We ran DFT (r2SCAN) on ordered Pd$_{5}$Se$_{0.5}$S$_{3.5}$ [P1, triclinic] (+2% [010] uniaxial strain) and found that its largest Pd–ligand distance in the first coordination shell is 2.735 Å and its strain averaged over the two transverse directions is -0.828 %.
We ran WC on MgGa$_{2}$SnN$_{4}$ [Pmm2, orthorhombic] and found that its volume per atom is 12 Å^3/atom.
When KO$_{2}$I [C2/c, monoclinic] is calculated with MACE-MPA-0 (machine-learned potential), the volume per atom is 23 Å^3/atom.
We ran r2SCAN+D3(BJ) on Ga3PAs2 [P-3m1] (remark: doubtful: it includes the strain energy of another functional's geometry) and found that its E$_{form}$ is -0.1 eV atom⁻¹.
We ran optPBE-vdW on UIrAl [P$\bar{6}$2m, hexagonal] (remark: doubtful: it includes the strain energy of another functional's geometry) and found that its E$_{form}$ is -0.7 eV atom⁻¹.
When Sr$_{2}$Sc$_{2}$Se$_{5}$ [Ima2, orthorhombic] is calculated with PET-OMAD-S (machine-learned potential), the G$_{VRH}$ is 17.44 GPa, the polycrystalline Young's modulus (Hill) is 46.32 GPa, the VRH Poisson's ratio is 0.328, the aggregate compressional wave velocity V$_{P}$ is 3.973 km s⁻¹, the shear sound speed (polycrystalline) is 2.010 km s⁻¹ and the θ$_{D}$^el is 220.3 K.
We ran DFT (PBEsol) on La2TbAg [I4/mmm] and found that its length of lattice vector a is 5.194 Å, its c-axis length is 17.08 Å, its calculated density is 7.849 g/cm^3, its mean distance to the closest neighbouring atom is 3.240 Å and its shortest interatomic distance involving Ag is 3.112 Å.
When Zr$_{8}$Co$_{3}$Cu [C222, orthorhombic] is calculated with EAM (force field), the volume per atom is 18 Å^3/atom.
We ran hybrid DFT (HSE06) on LuLa$_{3}$O [Pm$\bar{3}$m, cubic] and found that its E$_{form}$ is -1.2 eV atom⁻¹.
We ran HSE06+D3 on HgGaBr$_{4}$ [P$\bar{1}$, triclinic] and found that its largest Br–ligand distance in the first coordination shell is 2.636 Å.
When ReCo$_{3}$ [P6$_{3}$/mmc, hexagonal] is calculated with hybrid DFT (HSE06) (remark: doubtful), the lowest zone-center optical phonon frequency (negative if imaginary) is -370.6 cm-1.
When Ca2BiNbO6 [C2/m] (-3% uniaxial strain along [010], other dimensions held) is calculated with hybrid DFT (HSE06) (remark: doubtful), the conduction-band effective mass is 0.48 m₀.
We ran DFT (r2SCAN) on BaYCu$_{2}$Ge$_{2}$ [P$\bar{3}$m1, trigonal] and found that its E$_{form}$ is -0.6 eV atom⁻¹.
We ran TM on stibnite Sb2S3 [Pnma] (+1.5% shear strain between [001] and [010]) and found that its conduction-band effective mass is 0.40 m₀.
When Sb2O3 [Pccn] is calculated with rev-vdW-DF2, the length of lattice vector a is 4.911 Å, the length of lattice vector b is 12.39 Å, the c-axis length is 5.425 Å, the calculated density is 5.864 g/cm^3, the mean distance to the closest neighbouring atom is 2.030 Å and the shortest interatomic distance involving Sb is 2.020 Å. Experimentally, it has a = 4.9, b = 12.449, c = 5.41 Å (diffraction, on the paper's own axes) and a density of 5.76 g/cm³ (valentinite, printed as specific gravity).
We ran MS-PBEl on Ru6Sn5P [Immm] (remark: doubtful: it includes the strain energy of another functional's geometry) and found that its E$_{form}$ is -0.1 eV atom⁻¹.
When NbFe$_{2}$Ni$_{8}$ [C2/m, monoclinic] is calculated with DFT (PBEsol), the density of states N(E) averaged over approximately E$_{F}$ ± 0.4 eV is 1.022 states/eV per atom, the spin polarization ratio near the Fermi energy is -32.27 % and the maximum site-projected spin moment is 2.637 μB.
We ran EAM (force field) on Pt$_{3}$AgNi$_{4}$ [P2/m, monoclinic] and found that its lowest zone-center optical phonon frequency (negative if imaginary) is 64.60 cm-1.
When EuPd$_{3}$B [Pm$\bar{3}$m, cubic] is calculated with HISS, the density of states N(E) averaged over approximately E$_{F}$ ± 0.2 eV is 0.533 states/eV per atom, the spin polarization ratio near the Fermi energy is 9.90 %, the C$_{11}$ is 137.4 GPa, the C$_{12}$ is 114.1 GPa, the C$_{44}$ is -14.21 GPa and the maximum site-projected spin moment is 6.974 μB.
We ran DFT (PBEsol) on MnCo$_{7}$ [Fm$\bar{3}$m, cubic] ((110) biaxial strain, ε = -1%) and found that its theoretical band-gap energy is 0.0 eV.
We ran DFT (r2SCAN) on PuPt$_{2}$Si$_{2}$ [P4/nmm, tetragonal] ((001) biaxial strain, ε = +1%) (remark: not the ground state) and found that its total magnetic moment per atom is 1.1 μ_B/atom.
We ran BEEF-vdW on Mn$_{3}$Ni$_{2}$ [P4/mmm, tetragonal] (remark: doubtful) and found that its total magnetic moment per atom is 1.9 μ_B/atom.
We ran HSE12s on ordered Cs$_{0.5}$Rb$_{1.5}$Cd$_{2}$OTe$_{2}$ [P1, triclinic] and found that its theoretical band-gap energy is 2.4 eV.
We ran mBEEF on MnIr$_{3}$Al$_{2}$ [P$\bar{3}$m1, trigonal] and found that its density of states N(E) averaged over approximately E$_{F}$ ± 0.2 eV is 0.314 states/eV per atom, its spin polarization ratio near the Fermi energy is 63.10 % and its maximum site-projected spin moment is 3.790 μB.